| Formula | Symmetry | System | experiment | Functional | Remark | Result |
|---|---|---|---|---|---|---|
| Ta$_2$Si$_3$ | C2/m | - | - | r²SCAN | - | density of states N(E) averaged over approximately E$_F$ ± 0.2 eV 0.202 states/eV per atom |
| ZrV$_2$S | Cmcm | - | - | PBEsol | - | formation enthalpy -0.83 eV per atom |
| C6H14O5 | C2 | at 1.5 GPa | C6H14O5 (C2) at ambient pressure: volume 7.92 Å³/atom (296 K, diffraction) | r2SCAN+D3(BJ) | - | V/N 7.0 A^3/atom |
| MgBeZn4S6 | Cm | +1% uniaxial strain along [100] | - | PBEsol | - | effective mass of electrons 0.22 m0 |
| inverse perovskite Sr$_3$SnO | - | +4.5% [110]/[001] shear strain | - | HSE06 | - | theoretical minimum direct band gap 0.196 eV; E$_{strain}$ 7.371 meV/atom; σ$_{shear}$ 1.934 GPa |
| InAsS$_4$ | I$\bar{4}$ | - | - | r²SCAN | without LO-TO splitting | highest phonon wavenumber at q = 0 (without LO–TO splitting) 411 cm-1 |
| V$_7$Cr$_6$ | R$\bar{3}$m | - | - | MACE-MPA-0 (machine-learned potential) | - | isotropic shear modulus μ (Hill approximation) 62.94 GPa; Hill Young's modulus E$_H$ 169.3 GPa; elastic tensor component C$_{11}$ 278.2 GPa; elastic tensor component C$_{12}$ 146.9 GPa; elastic tensor component C$_{13}$ 133.2 GPa; elastic tensor component C$_{33}$ 260.1 GPa |
| ScTi$_3$Bi$_2$P$_2$ | P3m1 | - | - | PBEsol | - | density of states N(E) averaged over approximately E$_F$ ± 0.2 eV 0.722 states/eV per atom; isotropic shear modulus μ (Hill approximation) 41.22 GPa; Hill Young's modulus E$_H$ 109.1 GPa; elastic tensor component C$_{11}$ 132.2 GPa; elastic tensor component C$_{12}$ 94.05 GPa; elastic tensor component C$_{13}$ 81.25 GPa |
| TiSiO4 | I-4m2 | - | - | r²SCAN | - | ρ 3.854 g/cm3; mean nearest-neighbor separation 1.795 Å; a 3.602 Å; lattice parameter c 9.296 Å; average nearest-neighbor distance at the 6-coordinate Si site 1.798 Å |
| NbRu$_2$Cu | P4/mmm | with the lattice vectors of NbRu$_2$Pt | - | PBEsol | - | density of states N(E) averaged over approximately E$_F$ ± 0.2 eV 1.055 states/eV per atom; ⟨v$_F$⟩ 3.157 10⁵ m/s |
| LaCuOSe | P4/nmm | - | band gap 2.8 eV (ZrCuSiAs type) | DD-r2SCANH | - | theoretical minimum direct band gap 2.913 eV |
| BeMg$_2$SeTe$_2$ | Imm2 | +2.4% biaxial strain parallel to (010) | - | HSE06 | - | onset of the high-absorption region (α ≥ 10/μm) 4.216 eV; 589 nm reflectivity 17.33 %; index of refraction n for 589 nm light 2.426; extinction coefficient k at 589 nm 0.000; index of refraction n for 193 nm light 2.311; extinction coefficient k at 193 nm 2.295 |
| Ir$_2$AlInO$_8$ | P$\bar{1}$ | - | - | r²SCAN | - | a 4.599 Å; lattice parameter b 5.477 Å; lattice parameter c 5.524 Å; ρ 8.354 g/cm3; mean nearest-neighbor separation 1.922 Å |
| ilmenite NiTiO$_3$ | - | - | formation enthalpy -1202 kJ/mol (298 K, Kubaschewski's thermochemical tables) | PBEsol | - | formation enthalpy -2.14 eV per atom |
| InTaNi$_2$ | P4/mmm | - | - | HSE06 | without LO-TO splitting | highest phonon wavenumber at q = 0 (without LO–TO splitting) 221 cm-1 |
| Cs$_2$NbI$_6$ | Fm$\bar{3}$m | - | - | LDA | doubtful: a missing or small moment may come from starting with too little spin, or none | density of states N(E) averaged over approximately E$_F$ ± 0.2 eV 1.083 states/eV per atom |
| Ga2Al3N3P2 | R3m | - | - | SevenNet-0 (machine-learned potential) | without LO-TO splitting | highest phonon wavenumber at q = 0 (without LO–TO splitting) 677 cm-1 |
| Sc4RhPt2Ga | R-3m | - | - | r²SCAN | - | V/N 17.8 A^3/atom |
| rock-salt NiO | - | - | highest zone-centre phonon 399 cm⁻¹ (at room temperature, by infrared reflectivity, on a single crystal) | PBEsol | not the ground state; doubtful; without LO-TO splitting | highest phonon wavenumber at q = 0 (without LO–TO splitting) 338 cm-1 |
| ScInAl2O6 | P-3m1 | - | - | SevenNet-l3i5+D3(BJ) (machine-learned potential) | - | bulk modulus 195 GPa |
| Rb$_2$Ag$_2$ZrSe$_4$ | C222 | under an applied pressure of 1 GPa | - | PBEsol | - | V/N 27.9 A^3/atom |
| In2GaS | Cmcm | - | - | PBEsol | - | V/N 21.9 A^3/atom |
| Sc$_4$Ni | I4/m | - | - | WC | - | density of states N(E) averaged over approximately E$_F$ ± 0.2 eV 1.314 states/eV per atom |
| YScAu$_2$Ge$_2$ | P3m1 | - | - | rev-vdW-DF2 | - | V/N 19.8 A^3/atom |